DFT results

Ta₆PtAl in Pm3̄, #200 was studied in r²SCAN, where its computed E_gap equals 0.00 eV.

Within GW (G0W0@r²SCAN), ordered PbSe₀.₅Te₀.₅ in Fd3̄m, #227 is found to have a computed E_gap of 1.00 eV. As measured, PbSe0.5Te0.5 (alloy, Fm-3m) has a band gap of 0.3 eV (300 K, optical gap).

Cs₂WO₃ in P6̄2c, #190 was studied in HSEsol, where its computed E_gap equals 3.38 eV.

CrAg₃ in I4/mmm, #139 was studied in HSE06, where its computed E_gap equals 0.00 eV.

Cu2Cr3VS8 in R-3m was studied in HSE12, where its computed E_gap equals 0.00 eV.

InGaS₃ in Cmc2₁, #36 (uniaxial [001] strain of +0.5%) was studied in HSE06+D3(BJ), where its computed E_gap equals 2.78 eV. In the lab, unstrained InGaS3 (P61) shows a band gap of 2.73 eV (imaging spectroscopic ellipsometry).

Within LDA, Cu₃Bi in I4/mmm, #139 is found to have a computed E_gap of 0.00 eV.

Within MN12-SX, Nb₂MoReSe₈ in P3m1, #156 ((0001) biaxial strain, ε = -2%) is found to have a computed E_gap of 0.00 eV.

PbCd₃SeTe₃ in Pmm2, #25 ((001) biaxial strain, ε = +0.5%) was studied in B3LYP, where its computed E_gap equals 2.08 eV.

Sn₃Br₄I₂ in P3̄m1, #164 ((0001) biaxial strain, ε = +2%) was studied in LDA, where its computed E_gap equals 1.72 eV.

K₂H₄CoTe₂O₁₀ in P1̄, #2 was studied in r²SCAN, where its computed E_gap equals 0.67 eV.

NiTl₂F₆ in P3̄m1, #164 was studied in r²SCAN, where its computed E_gap equals 1.16 eV.

Within HSE06, NaPuCO5 in P63/mmc is found to have a computed E_gap of 4.42 eV.

Within rVV10, TaPt₂Se₃Te₃ in Cm, #8 (8 GPa) is found to have a computed E_gap of 0.00 eV.

Ba₄Sr₃MgGe₄ in Pm, #6 ((001) biaxial strain, ε = +2.25%) was studied in MVS, where its computed E_gap equals 0.65 eV.

Within HSE12s, La₅Cd₂Sn in I4/mcm, #140 (-3.6% equibiaxial strain in (001), other strain components zero) is found to have a computed E_gap of 0.00 eV.

wurtzite ZnTe in P6₃mc, #186 ((101̄0) biaxial strain, ε = -2.4%) was studied in DD-r²SCANH, where its computed E_gap equals 2.32 eV. When ZnTe (P63mc) is measured, the band gap is 2.3 eV (nanostructure, micro-photoluminescence of single nanowires at room temperature).

Ga₆AlN₆As in R3m, #160 (2 GPa) was studied in PBEsol, where its computed E_gap equals 0.00 eV.

Within HSE06, IrGe in P2₁3, #198 is found to have a computed E_gap of 0.00 eV. When IrGe (phase not stated) is measured, the band gap is 0 eV (a metal, no gap).

CdHgOTe in P-4 (+1.5% biaxial strain in the (001) plane, other dimensions held) was studied in r²SCAN, where its computed E_gap equals 0.00 eV.

Y₂Se₃ in P3̄m1, #164 (+1.5% [11̄00]/[0001] shear strain) was studied in HSE06, where its computed E_gap equals 1.81 eV.

Within evGW0@PBEsol, BaGe₂O₃ in C2/c, #15 (2 GPa) is found to have a computed E_gap of 2.65 eV.

Within PBEsol+D3(BJ), C10H5ClO3 in P-1 (at 4 GPa) is found to have a computed E_gap of 1.90 eV.

Ca₂HfO₄ in I4/mmm, #139 was studied in B3PW91, where its computed E_gap equals 5.39 eV.

C₆H₁₂N₂O₈ in P1̄, #2 (2 GPa) was studied in HSE06+D3, where its computed E_gap equals 5.70 eV.

CuAlSTe in Ama2, #40 was studied in MS0 (remark: doubtful: the gap is so narrow that the bands may be crossed or inverted), where its computed E_gap equals 0.07 eV.

Within HSE12s, ZrNbSe₃Te in Pm, #6 ((001) biaxial strain, ε = +3%) is found to have a computed E_gap of 0.00 eV.

Within r²SCAN+D3(BJ), VWS3Se in P3m1 (at 4 GPa) is found to have a computed E_gap of 0.00 eV.

Within r²SCAN, YTlSe₂ in R3̄m, #166 is found to have a computed E_gap of 1.58 eV.

Within HSEsol, BaLi₄Sb₂ in R3̄m, #166 is found to have a computed E_gap of 0.97 eV.

KNiGaF₆ in P312, #149 (parallel spin alignment) was studied in mBEEF, where its computed E_gap equals 3.58 eV.

In3AsSb2 in Cm (+1.6% uniaxial strain along [010]) was studied in HSE06, where its computed E_gap equals 0.00 eV.